At the PBE+D3 level, AgZn2GaO4 in P2/m (at 6 GPa) shows a computed smallest direct gap of 0.836 eV.
At the PBEsol level, CaHfS3 in P3m1 shows a volume of 21.4 Å³/atom.
At the LDA level, ordered SnS0.25Se0.75 in Pm (at 2 GPa) shows a computed band gap of 0.41 eV. As measured, SnS0.25Se0.75 (alloy, Pnma) at ambient pressure has a band gap of 0.94 eV (300 K).
At the r2SCAN+D3(BJ) level, NbWSe3Te in P3m1 shows a density of states within about 0.2 eV of the Fermi level of 0.522 states/eV per atom.